{"formula": "Ga5Al2P3Sb4", "sg": "R3m", "case": "at 1.5 GPa", "xc": "r2SCAN", "atomic volume [Å3/atom]": 24.6}
{"formula": "Sn2Pb3Se2Te3", "sg": "R3m, No. 160", "xc": "PET-OMAD-S (machine-learned potential)", "atomic volume [Å3/atom]": 30.4}
{"formula": "Cd4K2RbCsAs4", "sg": "C2/m, No. 12", "case": "+1.2% uniaxial strain along [001]", "xc": "MACE-MPA-0 (machine-learned potential)", "atomic volume [Å3/atom]": 33.1}
{"formula": "KRbTiF4Cl2", "sg": "Cm", "xc": "optB86b-vdW", "remark": "doubtful: it relaxed to a cell whose proportions differ from the given one's by over 8%", "atomic volume [Å3/atom]": 19.7}
{"formula": "Rh2PdAuNi4Ge4", "sg": "I4mm", "xc": "r2SCAN+SOC", "atomic volume [Å3/atom]": 13.4}
{"formula": "FeS", "sg": "P63/mmc, No. 194", "xc": "PET-OMat-S (machine-learned potential)", "atomic volume [Å3/atom]": 12.2, "measured": "FeS (P-62c): volume 15.09 Å³/atom (diffraction)"}
{"formula": "AgPtZr4", "sg": "P4/mmm, No. 123", "xc": "HSE06", "atomic volume [Å3/atom]": 20.7}
{"formula": "Zn2ScSbO6", "sg": "R3, No. 146", "case": "+3.6% uniaxial strain along [0001]", "xc": "PBEsol", "atomic volume [Å3/atom]": 11.3}